{"formula": "chalcopyrite CdSnAs2", "sg": "I-42d", "case": "+0.8% biaxial strain in the (110) plane", "xc": "DFT (LDA)", "remark": "without LO-TO splitting", "ω_max(Γ) [cm-1]": 224}
{"formula": "Au2Ga2SSe3", "sg": "C2", "xc": "DFT (LDA)", "calculated bandgap [eV]": 0.3}
{"formula": "Zn2Al", "sg": "C2/m", "xc": "PET-OMAD-S (machine-learned potential)", "remark": "doubtful: it relaxed to a cell whose proportions differ from the given one's by over 8%; without LO-TO splitting", "ω_max(Γ) [cm-1]": 308}
{"formula": "ScCuSe2", "sg": "R-3m", "xc": "N12", "lowest optical-branch frequency at the BZ center (negative for an imaginary mode) [cm-1]": 54.36}
{"formula": "GaAlN2", "sg": "P3m1", "case": "-2.4% biaxial strain in the (10-10) plane", "xc": "DFT-HSE06", "calculated smallest direct gap [eV]": 4.412}
{"formula": "CsS3Si", "sg": "P-1", "case": "+0.75% [100] uniaxial strain", "xc": "r2SCAN0", "calculated smallest direct gap [eV]": 4.443}
{"formula": "ordered Sc0.5Al0.5N", "sg": "R3m", "case": "(0001)-plane biaxial strain: +3%", "xc": "DFT-HSE06", "calculated bandgap [eV]": 4.1}
{"formula": "hcp Ni", "sg": "P63/mmc", "case": "+1.5% shear strain between [1-100] and [11-20]", "observed": "unstrained Ni (Fm-3m): ordered moment 0.6 μB (for Ni, reduced to saturation at 0 K)", "xc": "r2SCAN+SOC", "density of states within about 0.2 eV of the Fermi energy [states/eV per atom]": 1.506, "largest local magnetic moment (spin contribution) [μB]": 0.695, "maximum on-site orbital magnetic moment (absolute value) [μB]": 0.049}